* mullite-type PbAlO(BO3): HSEsol G_iso 54.8 GPa, E_iso 136 GPa, effective isotropic Poisson ratio 0.245, elastic stiffness c11 89.4 GPa, elastic stiffness c12 39.5 GPa, elastic stiffness c13 86.5 GPa
* HgSb4S8 (C2/c): B3LYP (remark: it relaxed far from the starting structure) volume 33.3 Å3/atom [experiment: volume = 24.23 Å³/atom (diffraction)]
* B33 HfPt (Cmcm, No. 63): DFT-PBEsol volume 18.3 Å3/atom [experiment: HfPt (Pm-3m): volume = 16.85 Å³/atom (diffraction)]
* AlTi4N3 (P63/mmc): vdW-DF-cx volume 11.1 Å3/atom [experiment: volume = 11.33 Å³/atom (diffraction)]